trigonal F₆GeK₂, ε_biax = +1.2% in the (0001) plane
functional: MACE-MPA-0 (machine-learned potential)
volume: 15.5 Å³ per atom
experiment: unstrained F6GeK2 (P-3m1): volume = 14.13 Å³/atom (diffraction)

CoPtPdNi₅ intermetallic in P4/mmm, no. 123
functional: PBEsol
volume: 11.6 Å³ per atom

rubidium copper aluminum fluoride (RbCuAlF₆) in P312, no. 149
functional: MS-B86bl
calculated band gap: 0.00 eV

As₃SbTe₆ in P2₁/m, no. 11
functional: r2SCAN
volume: 32.7 Å³ per atom